DFT results

| formula | symmetry | functional | volume [Å³ per atom] | experimental value |
|---|---|---|---|---|
| TlNi2S2 | I4/mmm, tetragonal | DFT-PBEsol | 17.3 | volume = 18.36 Å³/atom (diffraction) |
| zinc-blende ZnO | - | PET-MAD-S 1.6 (machine-learned potential) | 11.8 | ZnO (P63mc): volume = 11.90 Å³/atom (298 K, diffraction) |
| Sn4S5Te2Se | Cm, monoclinic | DFT-PBEsol | 25.9 | - |
| Y2ScInN4 | I4/mmm | PET-OMat-S (machine-learned potential) | 13.6 | - |
| Al2GaInO6 | Cm, monoclinic | DFT-PBEsol | 10.8 | - |
| Ni3MgCa2H9 | P-3m1, trigonal | SCAN | 8.1 | - |
| InCuTe2 | P-4m2, tetragonal | PBE+D3(BJ) | 26.7 | InCuTe2 (I-42d): volume = 29.33 Å³/atom (diffraction) |
| SnPbCl4 | Pmn2_1, orthorhombic | r2SCAN+rVV10 | 25.7 | - |
| NbTa3C4 | Pm-3m, cubic | DFT (LDA) | 10.7 | - |
| alpha-TiCl3 | R-3 | PBE+D3(BJ) | 22.2 | volume = 24.04 Å³/atom (diffraction) |
| Hf2TaSi9C12 | P31m | PET-OMat-S (machine-learned potential) | 11.7 | - |
| Zn4S3Se | Cm, monoclinic | Stillinger-Weber (force field) | 20.7 | - |
| Hg2ZnK3Sb3 | R32, rhombohedral | revPBE+D3(BJ) | 33.1 | - |
| CaAl2Si2 | P-3m1 | PET-MAD-S 1.6 (machine-learned potential) | 21.2 | volume = 21.11 Å³/atom (diffraction) |
| SnGeSi6O16 | C2/m | DFT-r2SCAN | 8.5 | - |
| GaPO4 | I-4, tetragonal | DFT-PBEsol | 15.1 | GaPO4 (P3121): volume = 12.60 Å³/atom (173 K, diffraction) |